Simulation summary

At the MACE-MPA-0 (machine-learned potential) level, L12 CrPt3 [Pm-3m] shows a volume of 15.1 Å³/atom. Experiment gives it a volume of 14.52 Å³/atom (diffraction).

At the HSE06 level, RbCd4P2Bi [R-3m] shows a formation energy of -0.22 eV/atom.

According to v2-sregTM, TaNi2Al [Fm-3m] (+1% biaxial strain in the (001) plane) has a calculated band gap of 0.00 eV. Measurements on unstrained TaNi2Al (Heusler, Fm-3m) find a band gap of 0 eV (a metal, no gap).

According to DD-r2SCANH, cubic double perovskite strontium aluminum tantalate has a calculated band gap of 6.27 eV.

At the r2SCANh level, GaPSSe3 [P1] shows a calculated band gap of 2.58 eV.

At the SevenNet-0 (machine-learned potential) level, AuAg2AsSe4 [I-4] shows a formation energy of -0.09 eV/atom.

At the HSE06 level, HfV2C2 [Immm] shows a volume of 11.9 Å³/atom.

According to HSE06, MgAlIn2 [I-4m2] (-3% biaxial strain in the (001) plane) has a volume of 21.6 Å³/atom.

According to SevenNet-0 (machine-learned potential), Nb2TiSrO8 [C2/m] has a lowest optical phonon at the zone centre (negative if imaginary) of 64.69 cm⁻¹.

At the MACE-MPA-0 (machine-learned potential) level, ZnCuPtSc [F-43m] shows a bulk modulus of 113 GPa.

At the PBEsol0 level, Pb2HfBaO6 [P4mm] shows a calculated smallest direct gap of 3.701 eV.

At the SevenNet-l3i5 (machine-learned potential) level, sodium hydrogen selenate (NaHSeO4) [I-4] shows a volume of 12.4 Å³/atom. When NaHSeO4 (P21/c) is measured, the volume is 13.01 Å³/atom (diffraction).